Relaxed structures from a DFT study of I on C's site in SiC (F-43m)

They can include metastable forms, forms that only their symmetry keeps from distorting, and reference structures, such as a clean host or a free molecule. Many lattices were held, and may come from another functional.

A supercell with the defect (31 C, 1 I and 32 Si atoms, charge +1), relaxed in r2SCAN:
64
Lattice="0 8.7081 0 -8.7081 0 0 0 0 8.7081" pbc="T T T"
I -7.618 1.088 1.09
C -3.264 1.088 1.09
C -5.396 3.311 1.102
C -1.133 3.311 1.077
C -7.618 5.442 1.09
C -3.264 5.442 1.09
C -5.396 7.574 1.077
C -1.133 7.574 1.102
Si -4.339 2.184 2.185
Si -6.523 4.368 2.185
Si -2.204 4.382 2.193
Si -4.324 6.502 2.193
Si -0.006 6.517 2.185
Si -2.19 8.701 2.185
Si -0.319 2.497 2.498
Si -6.21 8.387 2.499
C -5.396 1.1 3.312
C -1.133 1.076 3.312
C -7.606 3.311 3.312
C -3.271 3.269 3.271
C -5.437 5.436 3.271
C -1.091 5.449 3.271
C -7.631 7.574 3.312
C -3.258 7.615 3.271
Si -6.523 2.184 4.369
Si -2.204 2.192 4.384
Si -4.355 4.351 4.353
Si -0.014 4.382 4.384
Si -6.515 6.502 4.384
Si -2.173 6.533 4.353
Si -4.324 8.693 4.384
Si -0.006 8.701 4.369
C -7.618 1.088 5.444
C -3.264 1.088 5.444
C -5.437 3.269 5.437
C -7.618 5.442 5.444
C -3.264 5.442 5.444
C -1.091 7.615 5.437
C -1.091 3.269 5.45
C -5.437 7.615 5.45
Si -4.324 2.192 6.504
Si -0.006 2.184 6.518
Si -6.515 4.382 6.504
Si -2.173 4.351 6.535
Si -4.355 6.533 6.535
Si -0.014 6.502 6.504
Si -6.523 8.701 6.518
Si -2.204 8.693 6.504
C -5.396 1.076 7.575
C -1.133 1.1 7.575
C -7.631 3.311 7.575
C -3.258 3.269 7.617
C -5.437 5.449 7.617
C -1.091 5.436 7.617
C -7.606 7.574 7.575
C -3.271 7.615 7.617
Si -6.21 2.497 8.389
Si -0.319 8.388 8.389
Si -2.19 2.184 8.702
Si -4.324 4.382 8.694
Si -0.006 4.368 8.702
Si -6.523 6.517 8.702
Si -2.204 6.502 8.694
Si -4.339 8.701 8.702

A supercell with the defect (107 C, 1 I and 108 Si atoms, charge +1), relaxed in r2SCAN:
216
Lattice="0 13.0622 0 -13.0622 0 0 0 0 13.0622" pbc="T T T"
I -11.985 1.078 1.099
C -7.614 1.088 1.089
C -3.271 1.089 1.088
C -9.745 3.317 1.094
C -5.443 3.269 1.088
C -1.143 3.319 1.079
C -11.974 5.449 1.089
C -7.598 5.465 1.094
C -3.288 5.465 1.085
C -9.793 7.62 1.088
C -5.443 7.62 1.088
C -1.092 7.62 1.089
C -11.974 9.791 1.088
C -7.598 9.774 1.085
C -3.288 9.775 1.092
C -9.744 11.92 1.079
C -1.142 11.921 1.097
C -5.443 11.97 1.089
Si -8.679 2.183 2.183
Si -4.365 2.184 2.182
Si -10.88 4.384 2.183
Si -6.521 4.361 2.182
Si -2.227 4.405 2.191
Si -8.702 6.542 2.182
Si -4.366 6.544 2.181
Si -0.006 6.543 2.183
Si -10.879 8.698 2.182
Si -6.519 8.697 2.181
Si -2.183 8.7 2.181
Si -8.658 10.836 2.191
Si -4.363 10.88 2.181
Si -0.006 10.858 2.183
Si -6.519 13.056 2.183
Si -2.205 13.057 2.183
Si -0.327 2.507 2.504
Si -10.556 12.735 2.504
C -9.744 1.098 3.319
C -5.443 1.089 3.269
C -1.142 1.081 3.319
C -11.965 3.319 3.319
C -7.612 3.27 3.27
C -3.285 3.275 3.273
C -5.444 5.449 3.27
C -9.793 5.45 3.27
C -1.097 5.461 3.274
C -11.974 7.62 3.269
C -7.614 7.619 3.27
C -3.272 7.621 3.27
C -9.788 9.778 3.273
C -5.442 9.791 3.27
C -1.093 9.789 3.27
C -11.982 11.921 3.319
C -7.602 11.965 3.274
C -3.274 11.97 3.27
Si -10.879 2.184 4.383
Si -6.522 2.182 4.361
Si -2.227 2.194 4.404
Si -8.706 4.357 4.356
Si -4.367 4.364 4.363
Si -0.015 4.405 4.404
Si -10.881 6.541 4.361
Si -6.529 6.534 4.359
Si -2.187 6.545 4.364
Si -8.699 8.696 4.363
Si -4.356 8.707 4.359
Si -0.004 8.7 4.36
Si -10.869 10.835 4.404
Si -6.518 10.876 4.364
Si -2.179 10.883 4.356
Si -8.658 13.048 4.404
Si -4.363 13.058 4.36
Si -0.006 13.057 4.382
C -11.974 1.089 5.448
C -5.444 3.27 5.449
C -7.619 5.444 5.444
C -3.27 5.447 5.446
C -9.793 7.619 5.449
C -5.443 7.62 5.446
C -1.093 7.621 5.449
C -7.616 9.793 5.446
C -3.267 9.796 5.444
C -5.442 11.97 5.449
C -7.598 1.093 5.465
C -3.288 1.085 5.464
C -9.792 3.271 5.451
C -1.096 3.275 5.462
C -11.97 5.465 5.465
C -11.978 9.775 5.464
C -9.788 11.966 5.462
C -1.093 11.97 5.45
Si -8.702 2.182 6.54
Si -4.366 2.182 6.543
Si -0.005 2.184 6.542
Si -10.881 4.361 6.54
Si -6.529 4.359 6.533
Si -2.186 4.364 6.544
Si -8.703 6.534 6.533
Si -4.357 6.535 6.534
Si -0.004 6.544 6.543
Si -10.88 8.697 6.543
Si -6.527 8.705 6.534
Si -2.182 8.707 6.533
Si -8.699 10.877 6.544
Si -4.356 10.881 6.533
Si -0.004 10.88 6.54
Si -10.879 13.057 6.542
Si -6.519 13.058 6.543
Si -2.183 13.058 6.54
C -9.793 1.089 7.62
C -5.443 1.089 7.62
C -1.092 1.089 7.62
C -11.974 3.269 7.62
C -7.614 3.27 7.619
C -3.272 3.27 7.621
C -9.793 5.449 7.619
C -5.443 5.446 7.62
C -1.093 5.449 7.621
C -11.974 7.62 7.62
C -7.617 7.62 7.62
C -3.269 7.62 7.62
C -9.793 9.791 7.621
C -5.443 9.794 7.62
C -1.093 9.791 7.618
C -11.974 11.97 7.62
C -7.614 11.97 7.621
C -3.272 11.97 7.618
Si -10.88 2.183 8.697
Si -6.519 2.182 8.696
Si -2.184 2.182 8.699
Si -8.699 4.364 8.696
Si -4.356 4.359 8.706
Si -0.005 4.361 8.698
Si -10.881 6.544 8.696
Si -6.528 6.535 8.705
Si -2.182 6.534 8.706
Si -8.703 8.707 8.706
Si -4.357 8.705 8.704
Si -0.004 8.697 8.696
Si -10.881 10.879 8.699
Si -6.529 10.881 8.706
Si -2.187 10.876 8.695
Si -8.702 13.057 8.698
Si -4.366 13.058 8.696
Si -0.006 13.056 8.696
C -11.974 1.088 9.791
C -7.598 1.084 9.775
C -3.288 1.093 9.775
C -9.789 3.273 9.781
C -5.442 3.27 9.791
C -1.093 3.27 9.789
C -7.616 5.446 9.793
C -3.267 5.444 9.796
C -11.979 5.465 9.775
C -9.793 7.621 9.791
C -5.443 7.62 9.794
C -1.093 7.619 9.79
C -11.97 9.774 9.775
C -7.619 9.796 9.796
C -3.27 9.793 9.793
C -9.793 11.97 9.789
C -5.444 11.97 9.79
C -1.097 11.965 9.779
Si -8.657 2.191 10.834
Si -10.872 4.406 10.834
Si -0.015 10.836 10.835
Si -2.227 13.048 10.835
Si -4.363 2.182 10.879
Si -0.006 2.183 10.856
Si -6.519 4.364 10.876
Si -2.179 4.357 10.883
Si -8.699 6.544 10.876
Si -4.356 6.534 10.88
Si -0.005 6.542 10.879
Si -10.881 8.7 10.879
Si -6.529 8.707 10.88
Si -2.186 8.696 10.875
Si -8.706 10.883 10.883
Si -4.367 10.877 10.875
Si -10.88 13.056 10.856
Si -6.521 13.057 10.879
C -9.745 1.084 11.922
C -1.143 1.098 11.921
C -11.979 3.317 11.922
C -11.965 11.92 11.921
C -5.443 1.089 11.97
C -7.605 3.273 11.966
C -3.274 3.271 11.969
C -5.442 5.449 11.97
C -9.789 5.458 11.966
C -1.093 5.45 11.97
C -11.974 7.62 11.97
C -7.614 7.621 11.97
C -3.272 7.619 11.97
C -9.792 9.788 11.969
C -5.444 9.791 11.97
C -1.096 9.778 11.965
C -7.612 11.97 11.97
C -3.285 11.966 11.965
Si -0.327 12.735 12.733
Si -10.582 2.48 12.759
Si -8.657 4.406 13.049
Si -2.227 10.835 13.046
Si -6.52 2.183 13.057
Si -2.206 2.184 13.056
Si -4.363 4.361 13.058
Si -0.006 4.384 13.057
Si -10.88 6.542 13.057
Si -6.519 6.544 13.058
Si -2.184 6.541 13.058
Si -8.702 8.7 13.058
Si -4.366 8.697 13.057
Si -0.005 8.698 13.056
Si -10.879 10.856 13.056
Si -6.522 10.879 13.058
Si -8.679 13.056 13.057
Si -4.365 13.057 13.056

A supercell with the defect (31 C, 1 I and 32 Si atoms, charge +1), relaxed in HSE06 with r2SCAN's correction to the forces for the k-mesh:
64
Lattice="0 8.6873 0 -8.6873 0 0 0 0 8.6873" pbc="T T T"
I -7.604 1.085 1.088
C -3.26 1.086 1.087
C -5.387 3.303 1.099
C -1.133 3.303 1.076
C -7.603 5.43 1.087
C -3.26 5.429 1.088
C -5.386 7.556 1.076
C -1.133 7.556 1.098
Si -4.33 2.181 2.178
Si -6.509 4.359 2.178
Si -2.202 4.375 2.186
Si -4.314 6.488 2.186
Si -0.007 6.504 2.178
Si -2.185 8.682 2.178
Si -0.319 2.493 2.49
Si -6.197 8.371 2.49
C -5.386 1.097 3.305
C -1.133 1.075 3.305
C -7.592 3.303 3.305
C -3.265 3.261 3.263
C -5.428 5.425 3.263
C -1.092 5.435 3.263
C -7.614 7.556 3.305
C -3.254 7.598 3.263
Si -4.346 4.343 4.341
Si -2.17 6.52 4.341
Si -6.509 2.181 4.357
Si -2.202 2.188 4.373
Si -0.015 4.375 4.373
Si -6.501 6.488 4.373
Si -4.314 8.675 4.373
Si -0.007 8.682 4.357
C -7.603 1.086 5.431
C -3.26 1.086 5.431
C -5.428 3.261 5.426
C -1.092 3.261 5.436
C -7.603 5.429 5.431
C -3.26 5.43 5.431
C -5.428 7.597 5.436
C -1.092 7.598 5.426
Si -4.315 2.188 6.486
Si -0.007 2.181 6.501
Si -2.17 4.343 6.518
Si -6.501 4.375 6.486
Si -4.346 6.52 6.518
Si -0.015 6.488 6.486
Si -6.509 8.682 6.501
Si -2.202 8.675 6.486
C -5.387 1.074 7.558
C -1.133 1.097 7.557
C -7.615 3.303 7.558
C -3.255 3.261 7.599
C -5.428 5.435 7.599
C -1.092 5.425 7.599
C -7.592 7.556 7.557
C -3.265 7.597 7.599
Si -6.197 2.492 8.368
Si -0.319 8.371 8.368
Si -2.186 2.18 8.68
Si -4.315 4.375 8.672
Si -0.007 4.359 8.68
Si -6.509 6.504 8.68
Si -2.202 6.488 8.673
Si -4.33 8.682 8.68

A supercell with the defect (31 C, 1 I and 32 Si atoms, charge +1), relaxed in PBEsol with r2SCAN's correction to the forces for the k-mesh:
64
Lattice="0 8.7165 0 -8.7165 0 0 0 0 8.7165" pbc="T T T"
I -7.625 1.093 1.088
C -3.271 1.089 1.091
C -5.403 3.315 1.106
C -1.138 3.315 1.078
C -7.629 5.448 1.091
C -3.271 5.447 1.091
C -5.404 7.581 1.078
C -1.138 7.58 1.106
Si -4.345 2.187 2.185
Si -6.531 4.374 2.185
Si -2.209 4.389 2.193
Si -4.329 6.509 2.193
Si -0.007 6.525 2.186
Si -2.194 8.711 2.186
Si -0.323 2.502 2.501
Si -6.216 8.396 2.502
C -5.404 1.103 3.316
C -1.138 1.074 3.317
C -7.615 3.315 3.316
C -3.276 3.272 3.274
C -5.447 5.443 3.274
C -1.096 5.452 3.274
C -7.644 7.58 3.317
C -3.266 7.623 3.274
Si -6.531 2.187 4.371
Si -2.209 2.195 4.388
Si -4.36 4.358 4.356
Si -0.015 4.39 4.388
Si -6.524 6.509 4.388
Si -2.178 6.541 4.356
Si -4.329 8.704 4.388
Si -0.007 8.711 4.372
C -7.629 1.089 5.449
C -3.271 1.089 5.45
C -5.446 3.272 5.444
C -7.629 5.447 5.45
C -3.271 5.448 5.45
C -1.096 7.623 5.445
C -1.096 3.272 5.454
C -5.447 7.623 5.454
Si -4.329 2.196 6.508
Si -0.007 2.187 6.523
Si -6.522 4.39 6.508
Si -2.177 4.358 6.539
Si -4.36 6.541 6.539
Si -0.015 6.509 6.508
Si -6.531 8.712 6.523
Si -2.209 8.704 6.508
C -5.403 1.074 7.582
C -1.138 1.103 7.582
C -7.644 3.315 7.582
C -3.265 3.272 7.625
C -1.096 5.443 7.625
C -5.446 5.454 7.625
C -7.615 7.581 7.582
C -3.276 7.623 7.625
Si -6.208 2.511 8.387
Si -0.323 8.396 8.395
Si -2.193 2.187 8.71
Si -4.329 4.39 8.701
Si -0.007 4.374 8.71
Si -6.531 6.526 8.71
Si -2.209 6.509 8.702
Si -4.345 8.712 8.71
